{"formula": "wurtzite aluminium arsenide", "case": "Se_As, 1 in 18", "xc": "LDA", "remark": "doubtful", "net spin moment of the cell [μB]": 0.001, "largest spin moment on one atom [μB]": 0.000}
{"formula": "w-boron nitride", "sg": "P63mc, No. 186", "xc": "PBE", "energy of formation [eV/atom]": -1.2, "measured": "formation enthalpy = -262 kJ/mol (w-BN (wurtzitic), 298 K, derived from measured w-BN to h-BN transformation enthalpy, differential scanning calorimetry)"}
{"formula": "Ti2PBr (11-20) surface", "sg": "P-6m2, No. 187", "case": "8.4 Å film", "xc": "PBE", "surface energy [J/m2]": 0.9}
{"formula": "zinc-blende carborundum (110) surface", "case": "9.3 Å film, hydrogen-capped", "xc": "LDA", "ionization energy [eV]": 5.2}
{"formula": "WMoS2Te2", "sg": "Cm, No. 8", "xc": "rVV10", "lowest optical phonon at the zone centre (negative if imaginary) [cm⁻¹]": 89.44}
{"formula": "PtNi5 (100) surface", "sg": "C2/m, No. 12", "case": "18.4 Å film", "xc": "PBEsol", "mean distance to the nearest neighbour [Å]": 2.462, "distance between the film's outermost nuclei [Å]": 16.40, "shortest distance between two atoms [Å]": 2.418}
{"formula": "WC-type molybdenum monocarbide (11-20) surface", "case": "4.3 Å film", "xc": "PBE", "density of states within about 0.2 eV of the Fermi level [states/eV per atom]": 0.696}
{"formula": "AlInN2 (11-20) surface", "sg": "R3m, No. 160", "case": "4.9 Å film", "xc": "CHGNet 0.3.0 (machine-learned potential)", "surface energy [J/m2]": 0.9}
{"formula": "Sr4Bi2O", "sg": "I4/mmm", "case": "(100) surface, 10.1 Å film", "xc": "PBE", "theoretical band gap [eV]": 0.2}
{"formula": "bct elemental tin (100) surface", "sg": "I4/mmm, No. 139", "case": "9.9 Å film", "xc": "PET-OMAD-S (machine-learned potential)", "surface energy [J/m2]": 0.5, "measured": "Sn (I41/amd): mean surface energy = 0.685 J/m² (solid-vapour, at the melting point)"}
{"formula": "monoclinic zinc diphosphide", "xc": "PBE", "lattice constant a [Å]": 8.878, "lattice constant b [Å]": 7.329, "lattice constant c [Å]": 7.612, "density [g/cm³]": 3.497, "mean distance to the nearest neighbour [Å]": 2.257, "β of the conventional cell [°]": 102.4, "measured": "a = 8.863, b = 7.288, c = 7.56 Å (on the paper's own axes), density = 3.55 g/cm³ (β, monoclinic)"}
{"formula": "Sn2SiS4", "sg": "P21/c, No. 14", "case": "Au_Sn (3-fold site), 1 in 8", "xc": "r2SCAN+rVV10", "net spin moment of the cell [μB]": 1, "largest spin moment on one atom [μB]": 0.271}